{"formula": "spinel AgIn5S8", "observed": "AgIn5S8 (alloy, Fd-3m): band gap 1.8 eV (optical absorption)", "xc": "DFT-HSE06", "calculated smallest direct gap [eV]": 1.01, "calculated band gap including spin-orbit coupling [eV]": 0.94}
{"formula": "Ba5Si2N6", "sg": "C2/c, #15", "xc": "DFT-r2SCAN", "calculated smallest direct gap [eV]": 1.36}
{"formula": "PbScInBr6", "sg": "P312, #149", "xc": "r²SCAN+rVV10", "calculated smallest direct gap [eV]": 2.56, "calculated band gap including spin-orbit coupling [eV]": 2.39}
{"formula": "C24H34N2O12", "sg": "P-1, #2", "xc": "DFT-HSE06", "calculated smallest direct gap [eV]": 3.11, "calculated band gap including spin-orbit coupling [eV]": 3.06}
{"formula": "KGdCdTe3", "sg": "Cmcm, #63", "xc": "r²SCAN+rVV10", "calculated smallest direct gap [eV]": 1.82, "calculated band gap including spin-orbit coupling [eV]": 1.43}
{"formula": "C15H13Cl2N3O5", "sg": "Cc", "xc": "DFT-HSE06", "calculated smallest direct gap [eV]": 3.62, "calculated band gap including spin-orbit coupling [eV]": 3.62}
{"formula": "LiEuP3O9", "sg": "P-1, #2", "xc": "DFT-HSE06", "calculated smallest direct gap [eV]": 3.10}
{"formula": "KMgMnCl6", "sg": "C2/c, #15", "xc": "DFT-HSE06", "calculated smallest direct gap [eV]": 1.85}
{"formula": "GdHTe", "sg": "P-6m2, #187", "xc": "DFT-HSE06", "calculated smallest direct gap [eV]": 2.36, "calculated band gap including spin-orbit coupling [eV]": 2.25}
{"formula": "La2GeS5", "sg": "P21/c", "xc": "DFT-HSE06", "calculated smallest direct gap [eV]": 3.18, "calculated band gap including spin-orbit coupling [eV]": 3.01}
{"formula": "KZnMoF6", "sg": "Imma, #74", "xc": "r²SCAN+U", "calculated smallest direct gap [eV]": 4.04}
{"formula": "CaSc2S4", "sg": "Pnma, #62", "xc": "DFT-HSE06", "calculated smallest direct gap [eV]": 2.26, "calculated band gap including spin-orbit coupling [eV]": 2.25}